{"formula": "Sb₂SeTe₂", "case": "freestanding sheet, -1.5% uniaxial strain along the shortest lattice vector", "xc": "r2SCAN", "remark": "doubtful", "electron affinity [eV]": 4.10}
{"formula": "hexagonal gallium monophosphide", "case": "+1.8% [0001]/[112̄0] shear strain", "xc": "PBEsol", "mean distance to the nearest neighbour [Å]": 2.348, "shortest distance from P to its first shell of neighbours [Å]": 2.348, "longest distance from P to its first shell of neighbours [Å]": 2.363}
{"formula": "Li₂SrSnS₄", "sg": "I4̄2m", "case": "pressurized to 3 GPa", "xc": "PBEsol", "remark": "doubtful", "mean electron effective mass [electron masses]": 0.80}
{"formula": "Si₅C₃Ge₂", "sg": "R3m", "xc": "PBE", "density of states within about 0.2 eV of the Fermi level [states/eV per atom]": 0.225}
{"formula": "Cr2O3", "sg": "R-3c", "case": "-0.5% biaxial strain in the (0001) plane", "xc": "rigid-ion Morse (force field)", "energy relative to the unstrained cell [meV/atom]": 0.625, "mean in-plane stress, positive in tension [GPa]": -2.044}
{"formula": "Al₅In₃P₂As₂Sb₄", "sg": "Cm", "case": "(010)-plane biaxial strain: +1.6%", "xc": "PBEsol", "energy relative to the unstrained cell [meV/atom]": 4.984, "mean in-plane stress, positive in tension [GPa]": 1.842}
{"formula": "Ru₂CoSn", "sg": "Fm3̄m", "xc": "PBEsol", "volume [Å³ per atom]": 14.3}
{"formula": "Ti2Ga", "sg": "P63/mmc", "case": "at 2.5 GPa", "xc": "LDA", "volume [Å³ per atom]": 14.8, "experiment": "Ti2Ga (P63/mmc) at ambient pressure: volume 16.15 Å³/atom (diffraction)"}